First-principles data

crystal, space group, case, theory, result, lab value
Sr2TiPbO6, #123, -, DFT (PBE), C33 251.5 GPa; C44 65.49 GPa, -
PtNi3SnSi, #156, -, SevenNet-l3i5 (machine-learned potential), volume per atom 13.7 Å3/atom, -
ReSTe, #187, at a pressure of 6 GPa, DFT (PBE), calculated Eg 0.00 eV, -
HfSiTe, #129, -, r2SCAN+rVV10, volume per atom 22.1 Å3/atom, volume 21.84 Å³/atom (diffraction)